NaBaPd (2 1 0) surface (space group Pnma) / r2SCAN / γ_surf 0.43 J/m^2
RuOsP (space group Pnma) / r2SCAN / net magnetic moment μ 0.00 μB per atom
β-RbNdMo2O8 / r2SCAN+rVV10 / bulk elastic modulus 38 GPa
YScZrPbB3N (space group P-6m2) / r2SCAN / average volume per atom 14.1 Å3/atom
CsAgThTe3 (space group Cmcm) / r2SCAN+rVV10 / density 6.41 g/cm^3 / signed distance to the hull of all other phases (positive above) -46 meV per atom / cohesive energy 4.16 eV/atom
strontium monosilicide (space group P2_1/c) / HSE06 / computed band gap 0.62 eV
WB3 (space group P-6m2) / r2SCAN / E_form -0.27 eV/atom
boron nitride (space group F-43m) / HSE06 / average volume per atom 5.8 Å3/atom [measured: volume = 5.91 Å³/atom (diffraction)]